Q: What does TM give for Co3Pd5 [P4/mmm] (+3% isotropic strain within the (001) plane)?
A: The net spin moment is 0.9 μB per atom.

Task: estimate the PET-MAD-S 1.6 (machine-learned potential) result for Lu3O4I [P4/mmm] (on the lattice of Lu3O4At).
Answer: c44 7.73 GPa and VRH Poisson's ratio 0.276

Experiment gives LiNbO3 (R-3) a volume of 11.26 Å³/atom (diffraction).
Task: estimate the DFT (r2SCAN) result for ilmenite-type LiNbO3 [R-3].
Answer: V/N 11 Å^3/atom

Q: What does DFT (PBEsol) give for VCo3B2 [P6/mmm]?
A: The V/N is 9 Å^3/atom.